Simulation summary

At the r²SCAN+U level, Na3Li3Cr2F12 in Ia-3d (remark: the magnetic order is undecided) shows a maximum on-site magnetic moment of 2.42 μ_B, a saturation magnetization of 0.30 T and a ferromagnetic stabilization energy relative to the lowest competing magnetic order of 0.0 meV per magnetic atom.
According to r²SCAN+rVV10, KEuSi in Cmcm, orthorhombic has a maximum on-site magnetic moment of 6.85 μ_B, a saturation magnetization of 0.76 T, an abs((N_↑ − N_↓)/(N_↑ + N_↓)) at EF of 62 % and a ferromagnetic stabilization energy relative to the lowest competing magnetic order of 8 meV per magnetic atom.
At the r²SCAN level, AgMnSn₆O₁₆ in Pmmm, orthorhombic (remark: the magnetic order is undecided) shows a maximum on-site magnetic moment of 2.60 μ_B, a saturation magnetization of 0.13 T, an abs((N_↑ − N_↓)/(N_↑ + N_↓)) at EF of 18 % and a ferromagnetic stabilization energy relative to the lowest competing magnetic order of 0.0 meV per magnetic atom.
At the r²SCAN level, MgHf4MoN6 in C2/m (remark: the magnetic order is undecided) shows a maximum on-site magnetic moment of 0.13 μ_B, a saturation magnetization of 0.01 T, an abs((N_↑ − N_↓)/(N_↑ + N_↓)) at EF of 50 % and a ferromagnetic stabilization energy relative to the lowest competing magnetic order of -0.3 meV per magnetic atom.
At the r²SCAN+U level, FeMoO₄ in P1̄, triclinic shows a maximum on-site magnetic moment of 3.39 μ_B, a saturation magnetization of 0.00 T and a ferromagnetic stabilization energy relative to the lowest competing magnetic order of -8 meV per magnetic atom.
At the HSE06 level, CuHf₃V₈O₂₄ in P1̄, triclinic shows a maximum on-site magnetic moment of 0.73 μ_B, a saturation magnetization of 0.07 T and a ferromagnetic stabilization energy relative to the lowest competing magnetic order of -15 meV per magnetic atom.
According to r²SCAN+U, Rb₂UBr₆ in P2₁/c, monoclinic (remark: the magnetic order is undecided) has a maximum on-site magnetic moment of 1.96 μ_B, a saturation magnetization of 0.07 T and a ferromagnetic stabilization energy relative to the lowest competing magnetic order of 0.0 meV per magnetic atom.
Experimentally, Fe3Ge (Pm-3m) has an ordered moment of 2.2 μB (for Fe, by magnetisation measurements) and a saturation moment per atom of 1.65 μB (cubic L1_2 (ε1), 0 K). At the r²SCAN level, Fe₃Ge in Pm3̄m, cubic shows a maximum on-site magnetic moment of 2.73 μ_B, a saturation magnetization of 1.85 T, an abs((N_↑ − N_↓)/(N_↑ + N_↓)) at EF of 19 % and a ferromagnetic stabilization energy relative to the lowest competing magnetic order of 157 meV per magnetic atom.
At the r²SCAN+U level, K₂TiCl₄ in C2/c, monoclinic (remark: the magnetic order is undecided) shows a maximum on-site magnetic moment of 1.60 μ_B, a saturation magnetization of 0.00 T and a ferromagnetic stabilization energy relative to the lowest competing magnetic order of 0.0 meV per magnetic atom.
According to r²SCAN+U, Ba₆Cm₂Mo₃O₁₈ in R3̄, rhombohedral (remark: the magnetic order is undecided) has a maximum on-site magnetic moment of 6.23 μ_B, a saturation magnetization of 0.36 T and a ferromagnetic stabilization energy relative to the lowest competing magnetic order of 0.0 meV per magnetic atom.
According to r²SCAN+U+rVV10, Co₂TaAsO₆ in R3̄, rhombohedral (remark: the magnetic order is undecided) has a maximum on-site magnetic moment of 2.59 μ_B, a saturation magnetization of 0.00 T and a ferromagnetic stabilization energy relative to the lowest competing magnetic order of -2 meV per magnetic atom.